Calculated properties

compound, symmetry, functional, result, measured
tetragonal CsPb2Br5, I4/mcm, HSE06+D3, compression modulus 19 GPa, "bulk modulus 11.5 GPa (tetragonal layered, high-pressure diffraction)"
A15 Cr3Ga, -, HSE06+D3, unit cell dimension a 4.891 Å, a = 4.645 Å (Cr3Si type)
CaGeO3 perovskite, Pnma, MS2, G_iso 110 GPa; polycrystalline elastic modulus E 276 GPa; effective isotropic Poisson ratio 0.256; stiffness matrix element C11 320 GPa; stiffness matrix element C12 120 GPa; stiffness matrix element C13 107 GPa, "shear modulus 109 GPa (perovskite, isotropic aggregate)"
CaTiSiO5, C2/c, BEEF-vdW, theoretical bandgap energy 2.94 eV, -